First-principles data

Formula & Space group & System & Theory & Remark & Result & lab value \\
\hline
BiVS4 & P2/m & +3% biaxial strain in the (100) plane, other dimensions held & LDA & doubtful & max. atomic spin moment m$_s$ 0.146 μB & - \\
NaLiNiF$_4$ & P4$_1$22 & - & r²SCAN & - & max. atomic spin moment m$_s$ 1.760 μB & - \\
InCrO3 & R3c & +2% biaxial strain in the (10-10) plane & PBE & - & max. atomic spin moment m$_s$ 2.431 μB; strain energy 6.687 meV atom⁻¹; average in-plane stress (σ$_{xx}$ + σ$_{yy}$)/2 (tensile > 0) 5.144 GPa & unstrained InCrO3 (Pnma): ordered moment = 2.5 μB (for Cr, 1.5 K, neutron powder diffraction) \\
La$_3$Ni$_2$Sn$_7$ & Cmmm & - & PBE & - & max. atomic spin moment m$_s$ 0.000 μB & - \\
MgCoO$_2$ & Pmc2$_1$ & -2.25% biaxial strain parallel to (001) & r2SCAN0 & - & max. atomic spin moment m$_s$ 2.669 μB & - \\
Sr$_2$NiWO$_6$ & Fm-3m & at the lattice parameters of Ba$_2$NiWO$_6$ & PBE0 & - & max. atomic spin moment m$_s$ 1.757 μB & unstrained Sr2NiWO6 (tetragonal B-site ordered double perovskite, I4/m): ordered moment = 1.9 μB (for Ni, 1.5 K, neutron powder diffraction) \\
Fe$_4$Ta$_2$O$_9$ & P1 & - & r²SCAN & - & max. atomic spin moment m$_s$ 3.640 μB & - \\
V3S4Se2 & P-3m1 & on the lattice of Sn3S4Se2 & HSE06 & - & max. atomic spin moment m$_s$ 1.708 μB & - \\
CsGdMnSe$_3$ & Cmcm & - & PBE+U & - & max. atomic spin moment m$_s$ 6.870 μB & - \\
MoZrCrN3 & P3m1 & on the lattice of HfZrCrN3 & HSE06 & - & max. atomic spin moment m$_s$ 2.522 μB & - \\
BiMn$_2$ScO$_6$ & R3 & -0.8% biaxial strain parallel to (0001) & PBE & - & max. atomic spin moment m$_s$ 3.986 μB; strain energy 1.435 meV atom⁻¹; average in-plane stress (σ$_{xx}$ + σ$_{yy}$)/2 (tensile > 0) -2.295 GPa & - \\
Ba$_6$Ru$_2$CoO$_{12}$ & Cm & - & PBE+U & - & max. atomic spin moment m$_s$ 2.690 μB & - \\